Simulation summary

Calculations on tetragonal cesium vanadium oxide Cs₂V₅O₁₃ [I4mm, No. 107] with r2SCAN+U yield a bulk elastic modulus of 19 GPa. Calculations on tetragonal zirconium tantalum nitride ZrTa₄N [I4/mmm, No. 139] with r2SCAN meta-GGA yield a bulk elastic modulus of 213 GPa. With r2SCAN+rVV10, we obtain for tetragonal barium tantalum sulfide Ba₂TaS₄ [I4/mmm, No. 139] a bulk elastic modulus of 71 GPa. With r2SCAN meta-GGA, we obtain for tetragonal lithium cobalt manganese oxide LiCoMnO₄ [P4₁22, No. 91] a bulk elastic modulus of 161 GPa. With DFT (PBEsol), we obtain for La2InSb4 [P-4m2] a bulk elastic modulus of 56 GPa. Experiment gives In2O3 (Ia-3) a bulk modulus of 184 GPa (powder, synchrotron XRD in diamond anvil cell at room temperature). Calculations on bixbyite In₂O₃ with r2SCAN+rVV10 yield a bulk elastic modulus of 174 GPa. With r2SCAN meta-GGA, we obtain for cubic LiHoRh₂ intermetallic [Fm-3m, No. 225] a bulk elastic modulus of 111 GPa. Calculations on orthorhombic BaRh₂Zn₃ intermetallic [Cmcm, No. 63] with r2SCAN meta-GGA yield a bulk elastic modulus of 85 GPa. Calculations on Heusler InMnCu₂ with r2SCAN meta-GGA yield a bulk elastic modulus of 111 GPa. Calculations on orthorhombic MgSiAsP [I2₁2₁2₁, No. 24] with r2SCAN+rVV10 yield a bulk elastic modulus of 73 GPa. Calculations on orthorhombic CuSrO₂ with r2SCAN+U yield a bulk elastic modulus of 101 GPa. With r2SCAN+rVV10, we obtain for SbTeSe4 [P2/m] a bulk elastic modulus of 34 GPa. With r2SCAN+U, we obtain for triclinic copper vanadium oxide CuVO₃ [P-1, No. 2] a bulk elastic modulus of 39 GPa. With DFT (PBEsol), we obtain for FeB-type HfB a bulk elastic modulus of 206 GPa. Calculations on orthorhombic WRh₅ intermetallic [Cmmm, No. 65] with r2SCAN meta-GGA yield a bulk elastic modulus of 290 GPa. With r2SCAN meta-GGA, we obtain for orthorhombic Mg₅Pd₂In₄ intermetallic [Pbam, No. 55] a bulk elastic modulus of 62 GPa. Calculations on tetragonal yttrium rhodium gallium germanide YRhGa₃Ge [I4mm, No. 107] with r2SCAN meta-GGA yield a bulk elastic modulus of 96 GPa. Calculations on Ca2Al3Sn [Cm] with r2SCAN meta-GGA yield a bulk elastic modulus of 52 GPa. With r2SCAN meta-GGA, we obtain for orthorhombic hafnium copper silicide Hf₃Cu₄Si₄ [Immm, No. 71] a bulk elastic modulus of 164 GPa. In experiments on SrO (phase not stated), the bulk modulus is 87.7 GPa (80 K, from single-crystal elastic constants). Calculations on cubic strontium oxide SrO [Pm-3m, No. 221] with r2SCAN meta-GGA yield a bulk elastic modulus of 102 GPa. Calculations on tetragonal calcium gadolinium aluminum oxide CaGdAlO₄ [I4mm, No. 107] with r2SCAN meta-GGA yield a bulk elastic modulus of 179 GPa. Calculations on orthorhombic yttrium copper telluride Y₅Cu₂Te₂ [Cmce, No. 64] with r2SCAN+rVV10 yield a bulk elastic modulus of 63 GPa. Calculations on orthorhombic Ti₃CrAl₂ intermetallic [Cmmm, No. 65] with r2SCAN meta-GGA yield a bulk elastic modulus of 139 GPa. With r2SCAN meta-GGA, we obtain for Sc5P4S [I4/m] a bulk elastic modulus of 104 GPa.